Simulation summary

At the PBEsol+D3(BJ) level, trigonal calcium magnesium antimonide (CaMg2Sb2) in P-3m1, trigonal shows a conduction-band effective mass of 0.30 m_0.
At the PBEsol level, B2NP in I-42d shows a bulk elastic modulus of 243 GPa.
At the HSE06@PBE level, antifluorite disodium sulfide (+2% (001) biaxial strain, out-of-plane dimension fixed) shows a calculated minimum vertical band gap of 3.329 eV.
According to AM05, α′-Ag3In in Pm-3m has a calculated E_g of 0.00 eV.
At the r²SCAN level, cubic titanium aluminum germanide (Ti3AlGe) in Pm-3m, cubic (remark: without LO-TO splitting) shows a maximum zone-center phonon frequency (no LO-TO splitting) of 492 cm⁻¹.
According to LDA, TiSiC2 in P3m1 (+0.75% uniaxial strain along [11-20]) (remark: doubtful: the k-points may have missed a band edge, or a crossing of bands) has a conduction-band effective mass of 0.28 m_0.
According to PBEsol, tetragonal strontium copper arsenide (SrCu2As2) in I4/mmm, tetragonal has a calculated E_g of 0.00 eV. When SrCu2As2 (I4/mmm) is measured, the band gap is 0 eV (metallic, no gap).
According to PBE, hexagonal zinc(II) sulfide has a calculated E_g of 2.29 eV. As measured, it has a band gap of 3.91 eV (2H, 2 K, gap at Gamma).
At the LAK level, pyrite-type MgSe2 (remark: doubtful) shows a m_h* (harmonic average over directions) of 0.803 m_0.
At the PBEsol level, tetragonal B2AlP2Sb in I-4m2, tetragonal shows a bulk elastic modulus of 110 GPa.
According to r²SCAN, δ-TiH2 in Fm-3m has a formation enthalpy of -0.54 eV/atom. When it is measured, the formation enthalpy is -140 kJ/mol.
According to PET-OMat-S (machine-learned potential), RuCoSi in F-43m has a lowest zone-center optical phonon frequency (negative if imaginary) of 233.7 cm⁻¹.
At the GW (G₀W₀@PBE) level, fluorite CdF2 in Fm-3m shows a calculated E_g of 5.42 eV. In experiments on it, the band gap is 8.0 eV (approximate).
At the PBEsol level, Ga3P2Sb in I-4m2 shows a Voigt–Reuss–Hill shear modulus of 42.60 GPa, a Hill-averaged Young's modulus of 106.5 GPa, an elastic constant C11 of 137.7 GPa, an elastic constant C12 of 24.91 GPa and an elastic constant C13 of 50.44 GPa.
According to PBEsol, CaGa2 in R-3m (on the lattice of CaSi2) has a density of electronic states g(E) within roughly 0.2 eV on either side of the Fermi level of 0.790 states/eV per atom and a Fermi-surface average of v_F of 5.256 10⁵ m/s.
At the PBEsol level, trigonal ordered Mg0.5Zn0.5Se in P3m1, trigonal (under biaxial strain of +1% in the (0001) plane) shows a conduction-band effective mass of 0.13 m_0.
According to GFN1-xTB (tight binding), zinc-blende AlP in F-43m (-1.6% biaxial strain in the (110) plane) has an elastic strain energy of 4.960 meV/atom and an average in-plane normal stress (+ tensile, − compressive) of -2.360 GPa.
According to PBEsol, tetragonal ordered NaMg0.5Zn0.5As in P-4m2, tetragonal has a Voigt–Reuss–Hill shear modulus of 23.36 GPa, a Hill-averaged Young's modulus of 58.45 GPa, a maximum phonon frequency at Γ (simulation cell) of 306.2 cm⁻¹, an alloy formation enthalpy from the P4/nmm parent compounds NaMgAs and NaZnAs of -8.689 meV/atom, a Voigt-Reuss-Hill Poisson ratio ν_VRH of 0.251 and a longitudinal wave velocity of the polycrystalline aggregate of 4.337 km s⁻¹.
According to PBEsol, tetragonal AlBN2 in P-4m2, tetragonal (shear strain of +1.5% between the [001] and [100] directions) (remark: doubtful) has a m_h* (harmonic average over directions) of 0.875 m_0.
According to PBEsol, hexagonal ordered MoAs0.5P0.5 in P-6m2, hexagonal (cell parameters taken from Ta2AsP) has a phonon-limited basal-plane resistivity at room temperature of 21.06 μΩ cm, a c-axis resistivity due to electron-phonon scattering at room temperature of 13.88 μΩ cm, an EPC constant λ of 0.329 and an electron mean free path at room temperature of 6.703 nm.
According to PET-OMAD-S+D3(BJ) (machine-learned potential), rhombohedral indium aluminum oxide (InAlO3) in R3m, rhombohedral has a Voigt–Reuss–Hill shear modulus of 87.81 GPa, a Hill-averaged Young's modulus of 229.6 GPa, an elastic constant C11 of 303.2 GPa, an elastic constant C12 of 162.9 GPa, an elastic constant C13 of 132.6 GPa and an elastic constant C33 of 324.8 GPa.
At the PBEsol level, rock-salt lanthanum monoantimonide in Fm-3m, cubic shows a volume of 33.6 A^3/atom. In the lab, it shows a volume of 33.93 Å³/atom (diffraction).
At the GW (G₀W₀@PBE) level, trigonal BeZnSeTe in P3m1, trigonal shows a calculated minimum vertical band gap of 2.456 eV.
According to PET-OMAD-S (machine-learned potential), cubic Y-Au compound YAu in Pm-3m, cubic (cell parameters taken from YCu) has a longitudinal wave velocity of the polycrystalline aggregate of 4.119 km s⁻¹, a transverse elastic wave velocity in the polycrystal of 1.917 km s⁻¹ and a θ_D from the mean sound velocity of 236.5 K.